HISS gives rocksalt titanium nitride in No. 225 (+2.4% (111) biaxial strain) an atomic volume of 9.5 A^3/atom. When unstrained TiN (Fm-3m) is measured, the volume is 9.49 Å³/atom (diffraction).